{"compound": "Sb2AsTe", "space_group": "R-3m, No. 166", "method": "PBEsol + spin-orbit coupling", "free-carrier plasma frequency [eV]": 9.0, "rms Fermi velocity √⟨v_F²⟩ [×10⁶ m/s]": 1.17, "spin-summed Fermi-level DOS [per eV per atom]": 0.60, "λep": 1.09, "transport e-ph coupling strength (λtr)": 1.32, "phonon energy at 50% of the integrated transport EPC strength λtr [meV]": 9.5}
{"compound": "Pd5Cu4", "space_group": "I4/mmm, No. 139", "method": "DFT-r2SCAN", "free-carrier plasma frequency [eV]": 5.7, "rms Fermi velocity √⟨v_F²⟩ [×10⁶ m/s]": 0.52, "ω_log [meV]": 13, "α²F(ω)/ω-weighted RMS phonon energy [meV]": 16, "Eliashberg function moment 2∫ω α²F(ω) dω [meV²]": 37, "phonon energy ħω where cumulative λ(ω) reaches λ/2 [meV]": 14}
{"compound": "CaRh3B2", "space_group": "P6/mmm, No. 191", "method": "DFT-r2SCAN", "free-carrier plasma frequency [eV]": 3.8, "rms Fermi velocity √⟨v_F²⟩ [×10⁶ m/s]": 0.65, "spin-summed Fermi-level DOS [per eV per atom]": 0.17, "λep": 0.14, "transport e-ph coupling strength (λtr)": 0.14, "phonon energy at 50% of the integrated transport EPC strength λtr [meV]": 23}
{"compound": "TaRh2Zn", "space_group": "I4/mmm, No. 139", "method": "DFT-r2SCAN", "free-carrier plasma frequency [eV]": 5.0, "rms Fermi velocity √⟨v_F²⟩ [×10⁶ m/s]": 0.70, "spin-summed Fermi-level DOS [per eV per atom]": 0.28, "λep": 0.25, "transport e-ph coupling strength (λtr)": 0.29, "phonon energy at 50% of the integrated transport EPC strength λtr [meV]": 14}
{"compound": "Sr2Ni3CuSi2", "space_group": "P3m1, No. 156", "method": "DFT-r2SCAN", "ωp (E ∥ a) [eV]": 6.4, "Drude plasma energy ħω_p in the c direction [eV]": 0.81}
{"compound": "silver subfluoride (Ag2F)", "method": "DFT-r2SCAN", "free-carrier plasma frequency [eV]": 4.8, "rms Fermi velocity √⟨v_F²⟩ [×10⁶ m/s]": 1.08, "spin-summed Fermi-level DOS [per eV per atom]": 0.11, "λep": 0.30, "transport e-ph coupling strength (λtr)": 0.30, "phonon energy at 50% of the integrated transport EPC strength λtr [meV]": 11}
{"compound": "Nd5Ir2", "space_group": "C2/c, No. 15", "method": "DFT-r2SCAN", "free-carrier plasma frequency [eV]": 2.1, "rms Fermi velocity √⟨v_F²⟩ [×10⁶ m/s]": 0.23, "spin-summed Fermi-level DOS [per eV per atom]": 0.92, "λep": 0.76, "transport e-ph coupling strength (λtr)": 0.75, "phonon energy at 50% of the integrated transport EPC strength λtr [meV]": 7.2}
{"compound": "CaIrSi3", "space_group": "I4mm, No. 107", "method": "PBEsol + spin-orbit coupling", "free-carrier plasma frequency [eV]": 4.3, "rms Fermi velocity √⟨v_F²⟩ [×10⁶ m/s]": 0.56, "ω_log [meV]": 20, "α²F(ω)/ω-weighted RMS phonon energy [meV]": 26, "Eliashberg function moment 2∫ω α²F(ω) dω [meV²]": 380, "phonon energy ħω where cumulative λ(ω) reaches λ/2 [meV]": 21}
{"compound": "RuSn2", "space_group": "I4/mcm, No. 140", "method": "DFT-r2SCAN", "free-carrier plasma frequency [eV]": 5.5, "rms Fermi velocity √⟨v_F²⟩ [×10⁶ m/s]": 0.66, "spin-summed Fermi-level DOS [per eV per atom]": 0.53, "λep": 0.49, "transport e-ph coupling strength (λtr)": 0.52, "phonon energy at 50% of the integrated transport EPC strength λtr [meV]": 11}
{"compound": "HfMoAs", "space_group": "P-62m, No. 189", "method": "DFT-r2SCAN", "ωp (E ∥ a) [eV]": 1.9, "Drude plasma energy ħω_p in the c direction [eV]": 3.3}
{"compound": "Zr4AlC2S", "space_group": "P-6m2", "method": "DFT-r2SCAN", "ωp (E ∥ a) [eV]": 3.4, "Drude plasma energy ħω_p in the c direction [eV]": 1.8}
{"compound": "GaZr3N2", "space_group": "P63/mmc, No. 194", "method": "DFT-r2SCAN", "free-carrier plasma frequency [eV]": 3.0, "rms Fermi velocity √⟨v_F²⟩ [×10⁶ m/s]": 0.33, "ω_log [meV]": 24, "α²F(ω)/ω-weighted RMS phonon energy [meV]": 34, "Eliashberg function moment 2∫ω α²F(ω) dω [meV²]": 700, "phonon energy ħω where cumulative λ(ω) reaches λ/2 [meV]": 24}
{"compound": "RhCu8", "space_group": "I4/mmm, No. 139", "method": "DFT-r2SCAN", "free-carrier plasma frequency [eV]": 5.9, "rms Fermi velocity √⟨v_F²⟩ [×10⁶ m/s]": 0.63, "spin-summed Fermi-level DOS [per eV per atom]": 0.39, "λep": 0.13, "transport e-ph coupling strength (λtr)": 0.14, "phonon energy at 50% of the integrated transport EPC strength λtr [meV]": 18}
{"compound": "HfRh4Zn2Al", "space_group": "P4/mmm, No. 123", "method": "PBEsol + spin-orbit coupling", "free-carrier plasma frequency [eV]": 3.9, "rms Fermi velocity √⟨v_F²⟩ [×10⁶ m/s]": 0.57, "spin-summed Fermi-level DOS [per eV per atom]": 0.24, "λep": 0.11, "transport e-ph coupling strength (λtr)": 0.12, "phonon energy at 50% of the integrated transport EPC strength λtr [meV]": 17}
{"compound": "Hf", "space_group": "P63/mmc, No. 194", "method": "PBEsol + spin-orbit coupling", "free-carrier plasma frequency [eV]": 4.7, "rms Fermi velocity √⟨v_F²⟩ [×10⁶ m/s]": 0.37, "ω_log [meV]": 10, "α²F(ω)/ω-weighted RMS phonon energy [meV]": 11, "Eliashberg function moment 2∫ω α²F(ω) dω [meV²]": 110, "phonon energy ħω where cumulative λ(ω) reaches λ/2 [meV]": 11}
{"compound": "Pt2In3", "space_group": "P-3m1, No. 164", "method": "DFT-r2SCAN", "ωp (E ∥ a) [eV]": 5.9, "Drude plasma energy ħω_p in the c direction [eV]": 4.2}
{"compound": "SrAuIn3", "space_group": "I4mm", "method": "PBEsol + spin-orbit coupling", "ωp (E ∥ a) [eV]": 5.6, "Drude plasma energy ħω_p in the c direction [eV]": 5.1}
{"compound": "LaCoAl4", "space_group": "Pmma, No. 51", "method": "DFT-r2SCAN", "free-carrier plasma frequency [eV]": 1.7, "rms Fermi velocity √⟨v_F²⟩ [×10⁶ m/s]": 0.33, "ω_log [meV]": 17, "α²F(ω)/ω-weighted RMS phonon energy [meV]": 23, "Eliashberg function moment 2∫ω α²F(ω) dω [meV²]": 100, "phonon energy ħω where cumulative λ(ω) reaches λ/2 [meV]": 21}
{"compound": "Ca6Sn2ON", "space_group": "Fm-3m", "method": "DFT-r2SCAN", "free-carrier plasma frequency [eV]": 2.9, "rms Fermi velocity √⟨v_F²⟩ [×10⁶ m/s]": 0.40, "spin-summed Fermi-level DOS [per eV per atom]": 0.47, "λep": 0.22, "transport e-ph coupling strength (λtr)": 0.27, "phonon energy at 50% of the integrated transport EPC strength λtr [meV]": 16}
{"compound": "HoCd3", "space_group": "Cmcm, No. 63", "method": "DFT-r2SCAN", "free-carrier plasma frequency [eV]": 4.8, "rms Fermi velocity √⟨v_F²⟩ [×10⁶ m/s]": 0.69, "ω_log [meV]": 9.0, "α²F(ω)/ω-weighted RMS phonon energy [meV]": 11, "Eliashberg function moment 2∫ω α²F(ω) dω [meV²]": 39, "phonon energy ħω where cumulative λ(ω) reaches λ/2 [meV]": 9.2}
{"compound": "Ni3Sn", "space_group": "P63/mmc, No. 194", "method": "PBEsol + spin-orbit coupling", "free-carrier plasma frequency [eV]": 4.0, "rms Fermi velocity √⟨v_F²⟩ [×10⁶ m/s]": 0.37, "spin-summed Fermi-level DOS [per eV per atom]": 0.54, "λep": 0.15, "transport e-ph coupling strength (λtr)": 0.16, "phonon energy at 50% of the integrated transport EPC strength λtr [meV]": 19}
{"compound": "HfTiN2", "space_group": "R-3m", "method": "DFT-r2SCAN", "ωp (E ∥ a) [eV]": 7.4, "Drude plasma energy ħω_p in the c direction [eV]": 6.4}
{"compound": "BaRuIrGe2", "space_group": "I-4m2, No. 119", "method": "DFT-r2SCAN", "ωp (E ∥ a) [eV]": 3.0, "Drude plasma energy ħω_p in the c direction [eV]": 4.4}
{"compound": "BaPtSi3", "space_group": "I4mm, No. 107", "method": "PBEsol + spin-orbit coupling", "free-carrier plasma frequency [eV]": 4.3, "rms Fermi velocity √⟨v_F²⟩ [×10⁶ m/s]": 0.63, "spin-summed Fermi-level DOS [per eV per atom]": 0.34, "λep": 0.46, "transport e-ph coupling strength (λtr)": 0.44, "phonon energy at 50% of the integrated transport EPC strength λtr [meV]": 25, "experiment": "electron–phonon coupling constant = 0.5 (BaNiSn3 type, by McMillan's formula, assuming mu* = 0.13)"}
{"compound": "YRu3B2", "space_group": "P6/mmm, No. 191", "method": "DFT-r2SCAN", "free-carrier plasma frequency [eV]": 4.5, "rms Fermi velocity √⟨v_F²⟩ [×10⁶ m/s]": 0.42, "spin-summed Fermi-level DOS [per eV per atom]": 0.58, "λep": 0.66, "transport e-ph coupling strength (λtr)": 0.72, "phonon energy at 50% of the integrated transport EPC strength λtr [meV]": 16, "experiment": "electron–phonon coupling constant = 0.43 (polycrystal, by McMillan's formula, inverted McMillan formula)"}
{"compound": "ordered ScSe0.75S0.25", "space_group": "Cmmm, No. 65", "method": "DFT-r2SCAN", "free-carrier plasma frequency [eV]": 3.6, "rms Fermi velocity √⟨v_F²⟩ [×10⁶ m/s]": 0.44, "spin-summed Fermi-level DOS [per eV per atom]": 0.50, "λep": 0.56, "transport e-ph coupling strength (λtr)": 0.71, "phonon energy at 50% of the integrated transport EPC strength λtr [meV]": 14}
{"compound": "HfTi2N3", "space_group": "Immm, No. 71", "method": "DFT-r2SCAN", "free-carrier plasma frequency [eV]": 7.0, "rms Fermi velocity √⟨v_F²⟩ [×10⁶ m/s]": 0.70, "spin-summed Fermi-level DOS [per eV per atom]": 0.40, "λep": 0.81, "transport e-ph coupling strength (λtr)": 1.10, "phonon energy at 50% of the integrated transport EPC strength λtr [meV]": 24}
{"compound": "Sr2Sn2AsP", "space_group": "P4mm, No. 99", "method": "DFT-r2SCAN", "ωp (E ∥ a) [eV]": 4.8, "Drude plasma energy ħω_p in the c direction [eV]": 1.8}
{"compound": "Ta5Al3C", "space_group": "P63/mcm, No. 193", "method": "PBEsol + spin-orbit coupling", "free-carrier plasma frequency [eV]": 2.3, "rms Fermi velocity √⟨v_F²⟩ [×10⁶ m/s]": 0.29, "spin-summed Fermi-level DOS [per eV per atom]": 0.38, "λep": 0.35, "transport e-ph coupling strength (λtr)": 0.33, "phonon energy at 50% of the integrated transport EPC strength λtr [meV]": 14}
{"compound": "CaBe2Ge2-type NdNi2As2", "method": "DFT-r2SCAN", "ωp (E ∥ a) [eV]": 4.3, "Drude plasma energy ħω_p in the c direction [eV]": 3.2}
{"compound": "CaSb2", "space_group": "P21/m, No. 11", "method": "PBEsol + spin-orbit coupling", "free-carrier plasma frequency [eV]": 4.4, "rms Fermi velocity √⟨v_F²⟩ [×10⁶ m/s]": 0.90, "spin-summed Fermi-level DOS [per eV per atom]": 0.25, "λep": 0.45, "transport e-ph coupling strength (λtr)": 0.67, "phonon energy at 50% of the integrated transport EPC strength λtr [meV]": 9.0, "experiment": "electron–phonon coupling constant = 0.458 (monoclinic, single crystal, by McMillan's formula, specific heat and Tc)"}
{"compound": "Sr10Si10O", "space_group": "Immm, No. 71", "method": "DFT-r2SCAN", "free-carrier plasma frequency [eV]": 1.6, "rms Fermi velocity √⟨v_F²⟩ [×10⁶ m/s]": 0.32, "ω_log [meV]": 8.4, "α²F(ω)/ω-weighted RMS phonon energy [meV]": 12, "Eliashberg function moment 2∫ω α²F(ω) dω [meV²]": 190, "phonon energy ħω where cumulative λ(ω) reaches λ/2 [meV]": 7.0}